{"compound": "Li₂TiO₃ (lithium titanium oxide)", "space_group": "Cmc2₁", "system": "temperature: 300", "expt.": "Li2TiO3 (C2/c): thermal conductivity = 3 W/(m K) (polycrystal, 300 K, laser flash diffusivity and heat capacity)", "method": "Boltzmann equation in PET-MAD, on a structure that the potential relaxed and DFT didn't", "mean lattice thermal conductivity at 300 K by the Boltzmann equation in a learned potential [W/(m K)]": 12.48, "lattice thermal conductivity in its best direction at 300 K by the Boltzmann equation in a learned potential [W/(m K)]": 16.60, "lattice thermal conductivity in its worst direction at 300 K by the Boltzmann equation in a learned potential [W/(m K)]": 9.39, "ratio of the best direction's lattice thermal conductivity to the worst's at 300 K by the Boltzmann equation in a learned potential": 1.77, "mean lattice thermal conductivity with one isotope of each element at 300 K by the Boltzmann equation in a learned potential [W/(m K)]": 12.65, "mean width of the phonons, as a share of their frequency, at 300 K by the Boltzmann equation in a learned potential [%]": 1.4}
{"compound": "Lu2NiPd", "space_group": "R-3m", "method": "r²SCAN", "volume [Å³/atom]": 18.8}
{"compound": "Ga₉As₇S₂Cl₂", "space_group": "Pmn2₁", "method": "vdW-DF3-opt2", "volume [Å³/atom]": 24.0}
{"compound": "chalcopyrite LiAlTe₂", "method": "r²SCAN", "net moment [μB/atom]": 0.00}
{"compound": "intermetallic Li₂Hg₃", "space_group": "P4/mbm", "system": "wavelength: 300, thickness: 10", "method": "GGA-PBEsol", "yellowness b*": 2, "chroma C*": 4, "share of sunlight that a flat surface absorbs [%]": 21, "transmittance of daylight through a film 10 nm thick [%]": 28, "width of the hyperbolic range of photon energy [eV]": 0.00, "contrast of the reflectance between polarisations at 300 nm [points]": 5}
{"compound": "RbKGe₂I₆", "space_group": "P2₁", "method": "r²SCAN", "energy of formation [eV/atom]": -0.88}
{"compound": "Lu₄Nb₃VO₁₆ (lutetium niobium vanadium oxide)", "space_group": "P1", "method": "r2SCAN+rVV10", "largest Brillouin figure n⁷p²/ρv [10⁻⁹ m² s/kg]": 157.1, "change of the mean refractive index with pressure [10⁻³ per GPa]": 3.75, "largest stress-optic coefficient [per TPa]": 23.6, "largest acousto-optic figure of merit for longitudinal sound [10⁻¹⁵ s³/kg]": 3.47}
{"compound": "Ba₃Ca₂Ge₃ (barium calcium germanide)", "space_group": "I-42m", "method": "r²SCAN", "energy of formation [eV/atom]": -0.62}
{"compound": "SbOCl", "space_group": "Ama2", "expt.": "SbOCl (P21/c): volume = 22.66 Å³/atom (diffraction)", "method": "r2SCAN+D4", "volume [Å³/atom]": 23.2}
{"compound": "BiNbO₄ (bismuth niobium oxide)", "space_group": "I-4m2", "expt.": "BiNbO4 (P-1): volume = 13.55 Å³/atom (diffraction)", "method": "r²SCAN", "volume [Å³/atom]": 15.8}
{"compound": "Nb₅Ge₂B", "space_group": "I4/mcm", "method": "r²SCAN", "volume [Å³/atom]": 15.5}
{"compound": "CsGe₃NbO₉", "space_group": "R32", "method": "r²SCAN", "remark": "without LO-TO splitting", "top optical phonon [cm-1]": 958}
{"compound": "intermetallic MnIrAl₂", "space_group": "I4/mmm", "method": "r²SCAN", "density [g/cm³]": 9.14, "energy above competing phases [meV/atom]": 29, "cohesive energy [eV/atom]": 5.10, "states at Fermi level [per eV per atom]": 0.31}
{"compound": "Y₄HgTe₃ (yttrium mercury telluride)", "space_group": "Cmmm", "method": "r2SCAN+rVV10", "energy of formation [eV/atom]": -1.35}
{"compound": "ThTe₂ (thorium telluride)", "space_group": "Immm", "method": "r2SCAN+rVV10", "net moment [μB/atom]": 0.00}
{"compound": "Pt₅AgP (platinum silver phosphide)", "space_group": "P4/mmm", "method": "r²SCAN", "net moment [μB/atom]": 0.00}
{"compound": "antifluorite Mg₂Si", "expt.": "electronic permittivity = 13.3", "method": "HSE06", "electronic permittivity": 12.88, "lowest optical vibration at Γ [cm⁻¹]": 264, "highest vibration at Γ, with the longitudinal shift [cm⁻¹]": 354}
{"compound": "ScSbO₄", "space_group": "P2/c", "method": "HSE06", "volume [Å³/atom]": 11.6}
{"compound": "Cd₂O(OH)₂", "space_group": "P-3m1", "method": "r²SCAN", "energy of formation [eV/atom]": -1.16}
{"compound": "CsCaLu(CN₂)F₄", "space_group": "Pnma", "method": "r²SCAN", "volume [Å³/atom]": 19.5}
{"compound": "A15 Zr₃Sn", "expt.": "volume = 22.31 Å³/atom (diffraction)", "method": "r²SCAN", "volume [Å³/atom]": 22.4}
{"compound": "PdZr2Se2S2", "space_group": "Pm", "method": "HSE06", "theoretical least direct gap [eV]": 1.17}
{"compound": "Ir2S3", "space_group": "Pbcn", "method": "r²SCAN", "share of the lattice thermal conductivity that is tunnelling between modes at 300 K by the Boltzmann equation in r2SCAN [%]": 0.0, "ratio of the lattice thermal conductivity in r2SCAN at 300 K in the best direction to that in the worst": 1.4, "lattice thermal conductivity in r2SCAN at 300 K in the worst direction [W/(m K)]": 22.38, "mean width of the phonons, as a share of their frequency, in r2SCAN at 300 K [%]": 0.3, "lattice thermal conductivity in its best direction at 300 K by the Boltzmann equation in r2SCAN [W/(m K)]": 31.22, "free path beyond which half of the heat is carried at 300 K by the Boltzmann equation in r2SCAN [nm]": 128.6}
{"compound": "Ge2Sb2Se5", "space_group": "P-3m1", "method": "HSE06", "theoretical least direct gap [eV]": 0.35, "theoretical band gap with spin-orbit coupling [eV]": 0.26}
{"compound": "Ca₂MgWO₆ (calcium magnesium tungsten oxide)", "space_group": "R3", "method": "PBEsol, of the electrons alone, at long wavelengths", "refractive index": 2.101, "birefringence": 0.017}
{"compound": "Ru₃SnB (ruthenium tin boride)", "space_group": "Pm-3m", "method": "r²SCAN", "energy of formation [eV/atom]": -0.05}
{"compound": "LaPd₂H₂ (lanthanum palladium hydride)", "space_group": "P6/mmm", "method": "r²SCAN", "theoretical band gap [eV]": 0.00}
{"compound": "(NO₂)BF₄", "space_group": "I-4", "method": "optB86b-vdW", "density [g/cm³]": 1.92, "energy above competing phases [meV/atom]": 41}
{"compound": "CaTiN₂ (calcium titanium nitride)", "space_group": "Pmmn", "method": "HSE06", "theoretical least direct gap [eV]": 1.92, "density [g/cm³]": 3.61, "energy above competing phases [meV/atom]": -102}
{"compound": "NaLuHg₂O₄ (sodium lutetium mercury oxide)", "space_group": "C2/c", "method": "r²SCAN", "theoretical least direct gap [eV]": 2.65}
{"compound": "intermetallic Lu₂Cd₃Sn₃", "space_group": "R-3m", "system": "wavelength: 633, thickness: 10", "method": "r²SCAN", "least plasma energy over polarisations [eV]": 4.94, "ratio of the second-greatest to the greatest of the three principal plasma energies": 1, "reflectance at 633 nm [%]": 70, "plasmonic quality −ε1/ε2 at 633 nm": 0.48, "lightness L*": 87, "redness a*": -2}
{"compound": "RbGaSb₂ (rubidium gallium antimonide)", "space_group": "P2₁/m", "method": "HSE06", "theoretical least direct gap [eV]": 0.67}